monoclinic ordered Sb₂S₀.₅Se₀.₅Te₂ [Cm]
functional: rVV10
theoretical bandgap: 0.22 eV

ZrMo2O8 [P-3m1], +2% uniaxial strain along [1-100]
functional: r2SCAN+D3(BJ)
remark: doubtful: it relaxed to a cell whose proportions differ from the given one's by over 8%
volume: 15.3 Å³/atom
experiment: unstrained ZrMo2O8 (C2/c): volume = 13.00 Å³/atom (diffraction)

tetragonal NpAsS [P4/nmm]
functional: r2SCAN+SOC
theoretical bandgap: 0.00 eV

cubic W₃Pt [Pm3̄n]
functional: r²SCAN
volume: 15.8 Å³/atom